DFT results

delafossite copper indium oxide [R-3m], at 3 GPa by HSEsol → computed minimum direct band gap 2.732 eV
wurtzite zinc sulphide [P63mc], uniaxial strain ε = -0.5% along [0001] by PBEsol → speed of sound (shear waves, polycrystal) 2.825 km s⁻¹, Debye temperature derived from elastic moduli 352.1 K [experimental value: unstrained ZnS (F-43m): transverse speed of sound = 2.78 km/s (from the shear modulus and density); unstrained ZnS (sphalerite, F-43m): Debye temperature = 310 K]
Ni3CuIn2 [P-6m2], on the lattice of Ni3AgIn2 by PBEsol → mean NN distance 2.530 Å, mean distance d_avg of the 6 nearest atoms from the Cu site 2.587 Å
Cu3Au-type Ir3Hf by PBEsol → electronic density of states near the Fermi level (within about 0.2 eV) 0.680 states/eV per atom, average band velocity magnitude at E_F 5.067 10⁵ m/s, Drude plasma energy ħω_p averaged over directions 6.019 eV, directionally averaged resistivity–mean free path product 7.832 10⁻¹⁶ Ω m²
sudburyite (palladium antimonide) by r2SCAN → basal-plane ρ_e-ph at room temperature 14.08 μΩ·cm, phonon-limited resistivity along the c axis at room temperature 15.76 μΩ·cm, 300 K electron mean free path 7.606 nm
BaGaSnH [P3m1] by PBEsol → ρ_calc 5.834 g cm⁻³, mean NN distance 2.205 Å, lattice parameter a 4.533 Å, lattice constant c 5.227 Å, mean distance d_avg of the 3 nearest atoms from the Ba site 2.655 Å
antifluorite sodium oxide by LDA (remark: doubtful) → m_h* (harmonic average over directions) 4.932 m_0
zinc telluride (ZnTe), (001) biaxial strain, ε = +1.6% by PBE+D3(BJ) → average volume per atom 29.0 A^3/atom [experimental value: unstrained ZnTe (F-43m): volume = 28.08 Å³/atom (diffraction)]
Mo6SiGe [Pm-3] by PET-OMAD-S (machine-learned potential) → Hill-averaged shear modulus G_H 128.9 GPa, E_VRH 328.1 GPa, largest normal-mode wavenumber at the simulation cell's Brillouin-zone center 324.5 cm-1, mixing energy relative to Mo3Si and Mo3Ge in the Pm-3n structure 1.387 meV atom⁻¹, polycrystalline Poisson's ratio ν (Hill average) 0.273, longitudinal wave speed c_L in a polycrystal 6.538 km s⁻¹
silver (Ag) by PBEsol → lattice parameter a 4.051 Å, ρ_calc 10.78 g cm⁻³, mean NN distance 2.865 Å, minimum nearest-neighbour distance for Ag 2.865 Å [experimental value: a = 4.09 Å (fcc, 300 K, derived from recommended density), density = 10.5 g/cm³ (bulk)]
ScInGaN3 [P3m1], +1.5% biaxial strain in the (0001) plane by PBEsol → lattice parameter a 3.211 Å, lattice constant c 7.571 Å, ρ_calc 6.670 g cm⁻³, mean NN distance 2.221 Å, d_min(Ga–first shell) 2.186 Å, d_max from Ga to its first coordination shell 2.196 Å
cubic barium fluoride [Fm-3m], at 4 GPa by PBEsol → lattice parameter a 6.018 Å, ρ_calc 5.343 g cm⁻³, mean NN distance 2.606 Å, d_min(Ba–first shell) 2.606 Å, d_max from Ba to its first coordination shell 2.606 Å, relative change in volume ΔV/V_0 -5.410 % [experimental value: BaF2 (cubic, Fm-3m) at ambient pressure: density = 4.83 g/cm³ (298 K); BaF2 (fluorite type, Fm-3m) at ambient pressure: a = 6.2 Å]
AuCu3-type LuPd3 by PET-OMAD-S (machine-learned potential) → bulk elastic modulus 153 GPa
HgZnTe2 [P-4m2] by LDA → computed VBM–CBM gap 0.00 eV
zinc-blende cadmium selenide [F-43m], (111) biaxial strain, ε = +2.4% by LDA → electron effective mass m* 0.05 m_0 [experimental value: CdSe (F-43m): electron mass = 0.119 m_e (film, doped, 10.5 nm, 4.2 K, cyclotron resonance)]
In2ScAlN4 [R-3m] by PET-OMAD-S (machine-learned potential) → average volume per atom 11.1 A^3/atom
rock-salt potassium iodide by HSE06 → computed VBM–CBM gap 5.07 eV [experimental value: band gap = 6.0 eV (rocksalt)]
LiKTe [P4/nmm], uniaxial strain ε = -1% along [001] by PET-OMat-S (machine-learned potential) → lattice thermal conductivity at room temperature, averaged over x, y and z 1.951 W m⁻¹ K⁻¹, basal-plane (⊥ c) lattice thermal conductivity at room temperature 2.283 W m⁻¹ K⁻¹, κ_L along the c axis at room temperature 1.287 W m⁻¹ K⁻¹, isotropic average of the lattice thermal conductivity tensor at room temperature in the absence of isotopic disorder 2.009 W m⁻¹ K⁻¹
pyrite-type MgSe2 [Pa-3] by PBEsol → lowest Γ-point phonon frequency excluding acoustic modes (imaginary reported as negative) 71.04 cm-1, lattice thermal conductivity at room temperature, averaged over x, y and z 5.730 W m⁻¹ K⁻¹, isotropic average of the lattice thermal conductivity tensor at room temperature in the absence of isotopic disorder 6.146 W m⁻¹ K⁻¹
Al2MoTi3N2 [P3m1] by r2SCAN → formation energy from the elements -1.05 eV/atom
Ta2NbCN2 [P-6m2] by PBE → electronic density of states near the Fermi level (within about 0.2 eV) 0.392 states/eV per atom
hcp cadmium, (10-10) plane strained biaxially by +1.5%, remaining dimensions unchanged by PBE → average band velocity magnitude at E_F 11.98 10⁵ m/s, Drude plasma energy ħω_p averaged over directions 8.115 eV, directionally averaged resistivity–mean free path product 10.67 10⁻¹⁶ Ω m², average in-plane stress (σ_xx + σ_yy)/2 (tensile > 0) 1.632 GPa
KF [Fm-3m] by PBE → Hill-averaged shear modulus G_H 16.82 GPa, E_VRH 42.43 GPa, C11 60.85 GPa, C12 14.10 GPa, C44 13.46 GPa [experimental value: shear modulus = 16 GPa, Young's modulus = 41 GPa, C11 = 65.6 GPa (single crystal, 300 K), C12 = 15 GPa (cubic, single crystal, 298 K), C44 = 12.65 GPa (single crystal, 240 K)]
Zn2CaP2 [P-3m1], at 10 GPa by PBEsol (remark: without LO-TO splitting) → highest Γ-point phonon frequency 340 cm-1
Zn2SeTe [P-4m2], at 4 GPa by Stillinger-Weber (force field) → average volume per atom 24.4 A^3/atom
Ta3HfC4 [P4/mmm] by BLYP → formation energy from the elements -0.76 eV/atom
AlB2-type YB2 [P6/mmm], -1.2% biaxial strain in the (0001) plane by r2SCAN → electronic density of states near the Fermi level (within about 0.2 eV) 0.291 states/eV per atom, average band velocity magnitude at E_F 6.579 10⁵ m/s, Drude plasma energy ħω_p averaged over directions 5.328 eV, in-plane Drude plasma frequency 5.558 eV, Drude plasma frequency for light polarized along c 4.836 eV, directionally averaged resistivity–mean free path product 11.71 10⁻¹⁶ Ω m²
Mo [Im-3m], at 5 GPa by PBEsol → λ_e-ph 0.423, 300 K electron mean free path 13.17 nm [experimental value: Mo (bcc, Im-3m) at ambient pressure: electron–phonon coupling constant = 0.41 (by McMillan's formula, from McMillan equation with mu* = 0.13)]
NbNaSe2 [P63/mmc] by PET-MAD-S 1.6 (machine-learned potential) → average volume per atom 20.4 A^3/atom [experimental value: volume = 20.10 Å³/atom (diffraction)]
LiF [Fm-3m] by GW (G0W0 from PBE) → computed minimum direct band gap 13.56 eV [experimental value: band gap = 13.6 eV (direct)]
D022 VPt3 [I4/mmm] by WC → computed VBM–CBM gap 0.00 eV
Zn2CdO3 [I4/mmm] by PBEsol → formation energy from the elements -1.20 eV/atom